Q: What does PET-OMAD-S (machine-learned potential) give for TiPdSi2 (Pmc21)?
A: The volume is 14.5 Å³/atom.

Q: What does PBE+D3(BJ) give for 1T-hafnium disulfide?
A: The volume is 21.5 Å³/atom.

Q: What does PET-OMAD-S (machine-learned potential) give for Ti2VMoN2 (Imm2)?
A: The volume is 11.6 Å³/atom.

Task: estimate the GGA-PBEsol result for ilmenite-type MgSnO3 (R-3).
Answer: volume 11.3 Å³/atom

Task: estimate the GGA-PBE result for InGaO3 (R32).
Answer: volume 11.6 Å³/atom
Experiment gives InGaO3 (P63/mmc) a volume of 11.42 Å³/atom (diffraction).

Task: estimate the r²SCAN result for silver niobate (AgNbO3) (R-3c, #167).
Answer: volume 13.5 Å³/atom
Measurements on AgNbO3 (Pbcm) find a volume of 12.15 Å³/atom (292 K, diffraction).

Q: What does GGA-PBEsol give for InGaAl2Sb3As (Pm)?
A: The volume is 28.8 Å³/atom.

Q: What does PET-OMat-S (machine-learned potential) give for Pd5Ni (P-3m1, #164)?
A: The volume is 14.7 Å³/atom.

Task: estimate the GGA-PBEsol result for WTiC2 (P-6m2, #187).
Answer: volume 11.8 Å³/atom

Task: estimate the PW91 result for Li9Ge4 (P6_3/mmc, #194).
Answer: volume 15.9 Å³/atom
As measured, Li9Ge4 (Cmcm) has a volume of 16.61 Å³/atom (diffraction).

Q: What does PET-OMat-S (machine-learned potential) give for Mg2HgZn2Te5 (R3m)?
A: The volume is 33.0 Å³/atom.

Task: estimate the GGA-PBEsol result for KBa3 (Fm-3m).
Answer: volume 61.4 Å³/atom

Task: estimate the SevenNet-l3i5+D3(BJ) (machine-learned potential) result for Sr4SeS3 (Pm-3m).
Answer: volume 27.7 Å³/atom

Task: estimate the SevenNet-l3i5+D3(BJ) (machine-learned potential) result for BeBr2 (Ibam).
Answer: volume 25.7 Å³/atom
As measured, it has a volume of 26.77 Å³/atom (diffraction).

Task: estimate the GGA-PBEsol result for RbBa3 (P6_3/mmc, #194).
Answer: volume 64.2 Å³/atom

Task: estimate the DFT-LDA result for ordered K0.8Na0.2Cl (C2/m, #12).
Answer: volume 26.6 Å³/atom